First-principles data

Compound & Symmetry & expt. & Functional & Remark & Highest optical phonon frequency at Γ [cm-1] \\
\hline
zinc beryllium selenide (ZnBeSe2) & Cm, monoclinic & - & r²SCAN & without LO-TO splitting & 513 \\
bismuth indium sulfide (BiInS2) & C2/m, monoclinic & - & r²SCAN+rVV10 & without LO-TO splitting & 326 \\
intermetallic EuFe4Al8 & I4/mmm, tetragonal & - & r²SCAN & without LO-TO splitting & 370 \\
MnO8SbV2 & Cmmm, orthorhombic & - & r²SCAN+U & has imaginary modes; without LO-TO splitting & 793 \\
ordered Ba0.8Sr0.2FeO3 & P4/mmm, tetragonal & - & r²SCAN+U & has imaginary modes; without LO-TO splitting & 503 \\
GeSe2Sr & Pmc21, orthorhombic & - & r²SCAN+rVV10 & without LO-TO splitting & 263 \\
Ca2HN & Fd-3m, cubic & - & r²SCAN & without LO-TO splitting & 755 \\
calcium nickel ruthenium oxide (CaNiRuO6) & C2, monoclinic & - & r²SCAN+U & without LO-TO splitting & 710 \\
yttrium vanadium oxide (Y5V2O12) & P-1, triclinic & - & r²SCAN+U & has imaginary modes; without LO-TO splitting & 752 \\
potassium zinc antimonide (KZnSb) & P-6m2, hexagonal & - & r²SCAN+rVV10 & without LO-TO splitting & 215 \\
rubidium sulfide (Rb2S3) & Cmc21, orthorhombic & - & r²SCAN+rVV10 & without LO-TO splitting & 463 \\
lanthanum copper antimonide (La3Cu3Sb4) & I-43d, cubic & - & r²SCAN & without LO-TO splitting & 167 \\
barium calcium indium phosphide (Ba2CaIn2P4) & C2/m, monoclinic & - & r²SCAN+rVV10 & without LO-TO splitting & 328 \\
CuS4SbSn & Imma, orthorhombic & - & r²SCAN & without LO-TO splitting & 332 \\
palladium tin sulfide (PdSnS3) & C2/m, monoclinic & - & r²SCAN+rVV10 & without LO-TO splitting & 387 \\
low cristobalite (O2Si) & - & highest zone-centre phonon 1196 cm⁻¹ (powder, infrared spectroscopy) & r²SCAN & without LO-TO splitting & 1199 \\
V4OF11 & P1 & - & r²SCAN+U & without LO-TO splitting & 833 \\
lutetium niobium oxide (Lu3NbO7) & P-1, triclinic & - & r²SCAN & without LO-TO splitting & 878 \\
zirconium copper germanide (Zr2CuGe4) & Cmcm, orthorhombic & - & r²SCAN & without LO-TO splitting & 257 \\
ScRuSbO6 & P42nm & - & r²SCAN & without LO-TO splitting & 769 \\
B6GaO12PZn3 & R3m, rhombohedral & - & r²SCAN & without LO-TO splitting & 1097 \\
yttrium zinc titanium oxide (Y2ZnTiO6) & R3, rhombohedral & - & r²SCAN & without LO-TO splitting & 691 \\
SrCaFe2As2F2 & P4mm & - & r²SCAN & without LO-TO splitting & 327 \\
barium lanthanum tungsten oxide (BaLa2WO7) & P21/c, monoclinic & - & r²SCAN & without LO-TO splitting & 791 \\